Calculated properties

At the SevenNet-l3i5 (machine-learned potential) level, GaAl2Sb3 (space group I-4m2) (remark: without LO-TO splitting) shows a highest Γ-point phonon frequency of 285 cm⁻¹.
At the PET-MAD-S 1.6 (machine-learned potential) level, Cd3HgZn2Te6 (space group P3m1) (remark: without LO-TO splitting) shows a highest Γ-point phonon frequency of 191 cm⁻¹.
According to PET-OMat-S (machine-learned potential), AlCo2Ni (space group P2_1/m) (remark: without LO-TO splitting) has a highest Γ-point phonon frequency of 355 cm⁻¹.
At the PBEsol level, MgHgZn2O4 (space group P3m1) (remark: without LO-TO splitting) shows a highest Γ-point phonon frequency of 608 cm⁻¹.
At the PBE+D3(BJ) level, MgCd2PAs (space group P3m1) (+3.6% uniaxial strain along [11-20]) (remark: without LO-TO splitting) shows a highest Γ-point phonon frequency of 245 cm⁻¹.
According to PBEsol, NaTi2CAs (space group P4mm) (on the lattice of NaTi2CP) (remark: without LO-TO splitting) has a highest Γ-point phonon frequency of 608 cm⁻¹.
According to MACE-MPA-0+D3(BJ) (machine-learned potential), ordered K2Se0.25S0.75 (space group Pm-3m) (remark: without LO-TO splitting) has a highest Γ-point phonon frequency of 180 cm⁻¹.
According to PBE, B6P (space group R-3m) (remark: without LO-TO splitting) has a highest Γ-point phonon frequency of 1042 cm⁻¹.
At the SevenNet-l3i5 (machine-learned potential) level, Hf2Ti2CN3 (space group R-3m) (remark: without LO-TO splitting) shows a highest Γ-point phonon frequency of 592 cm⁻¹.
According to PET-MAD-S 1.6 (machine-learned potential), ordered Ge0.25Si0.75 (space group P-4m2) (+2% biaxial strain in the (100) plane) (remark: without LO-TO splitting) has a highest Γ-point phonon frequency of 480 cm⁻¹. Experimentally, Ge0.25Si0.75 (diamond-type random alloy, Fd-3m) has a highest zone-centre phonon of 502 cm⁻¹ (film, 300 K, Raman scattering).
At the PBE+D3(BJ) level, ReSSe (space group R3m) (remark: without LO-TO splitting) shows a highest Γ-point phonon frequency of 356 cm⁻¹.
According to PBE, MnSi2 (space group I4/mmm) (remark: without LO-TO splitting) has a highest Γ-point phonon frequency of 485 cm⁻¹.
At the r2SCAN level, thortveitite (Sc2Si2O7) (space group C2/m) (remark: without LO-TO splitting) shows a highest Γ-point phonon frequency of 1160 cm⁻¹.
At the PBEsol level, FeAuGa2 (space group P4/mmm) (remark: without LO-TO splitting) shows a highest Γ-point phonon frequency of 238 cm⁻¹.
At the PBE+D3(BJ) level, CrO3 (space group Ama2) (remark: without LO-TO splitting) shows a highest Γ-point phonon frequency of 1049 cm⁻¹.
According to GFN1-xTB (tight binding), Al4PAs2Sb (space group Pmm2) (remark: without LO-TO splitting) has a highest Γ-point phonon frequency of 413 cm⁻¹.